{"formula": "Al3Ga2InAs6", "sg": "P3m1", "xc": "HISS", "calculated direct band gap [eV]": 1.715}
{"formula": "GeBi4STe6", "sg": "P-3m1", "xc": "rVV10", "heat of formation [eV atom⁻¹]": -0.25}
{"formula": "Ta2Ba3O8", "sg": "R-3m", "xc": "r2SCAN meta-GGA", "average electronic part of the relative permittivity": 3.460, "direction-averaged n(0)": 1.860, "double refraction (n_e − n_o)": 0.031}
{"formula": "ordered Mg0.8Zn0.2S0.4Te0.4Se0.2", "sg": "Cm", "xc": "DD-r2SCANH", "calculated bandgap [eV]": 3.58}
{"formula": "Mg4GaSn", "sg": "P4/mmm", "xc": "r2SCAN meta-GGA", "ρλ figure of merit for c-axis transport [10⁻¹⁶ Ω m²]": 18.95}
{"formula": "ordered RbLiTe0.5Se0.5", "sg": "Imma", "case": "+1% uniaxial strain along [001]", "xc": "DFT (PBEsol)", "atomic volume [Å³ per atom]": 28.8}
{"formula": "Zn2HgBeMg2Te4S2", "sg": "P1", "xc": "DFT-LDA", "remark": "doubtful: it includes the strain energy of another functional's geometry", "ΔE_mix vs. C2 Mg2BeHgZn2Te6 and C2 Mg2BeHgZn2S6 [meV atom⁻¹]": 10.32}
{"formula": "FeSn2", "sg": "Fmmm", "experimental value": "FeSn2 (I4/mcm): volume 18.92 Å³/atom (295 K, diffraction)", "xc": "HSE06 hybrid DFT", "atomic volume [Å³ per atom]": 19.9}
{"formula": "GaCuSTe", "sg": "P-3m1", "xc": "rVV10", "bulk elastic modulus [GPa]": 30}
{"formula": "AlScCs2Te4", "sg": "C2", "xc": "r2SCAN meta-GGA", "atomic volume [Å³ per atom]": 43.8}
{"formula": "SrRaBr4", "sg": "R-3m", "case": "+3% biaxial strain in the (0001) plane, other dimensions held", "xc": "r2SCAN meta-GGA", "lowest ω_opt(Γ) (< 0 if imaginary) [cm⁻¹]": 39.71, "average electronic part of the relative permittivity": 2.956, "direction-averaged n(0)": 1.719, "double refraction (n_e − n_o)": 0.001}
{"formula": "ordered BaSe0.25Te0.75", "sg": "Cmmm", "xc": "SevenNet-l3i5 (machine-learned potential)", "remark": "without LO-TO splitting", "maximum zone-center phonon frequency (no LO-TO splitting) [cm⁻¹]": 107}
{"formula": "TiZnBi", "sg": "I4/mmm", "xc": "DFT (PBEsol)", "remark": "without LO-TO splitting", "maximum zone-center phonon frequency (no LO-TO splitting) [cm⁻¹]": 261}
{"formula": "Ta2V3Mo", "sg": "R-3m", "xc": "SevenNet-0 (machine-learned potential)", "Hill shear modulus [GPa]": 44.81, "Hill Young's modulus E_H [GPa]": 125.7, "elastic stiffness coefficient c11 [GPa]": 271.8, "elastic stiffness coefficient c12 [GPa]": 177.7, "elastic stiffness coefficient c13 [GPa]": 186.8, "elastic stiffness coefficient c33 [GPa]": 285.8}
{"formula": "AlPt2Pd2", "sg": "C2/m", "xc": "MACE-MPA-0 (machine-learned potential)", "heat of formation [eV atom⁻¹]": -0.50}
{"formula": "CoNiGe2Si2", "sg": "R3m", "xc": "r2SCAN meta-GGA", "bulk resistivity at room temperature [μΩ·cm]": 9.3}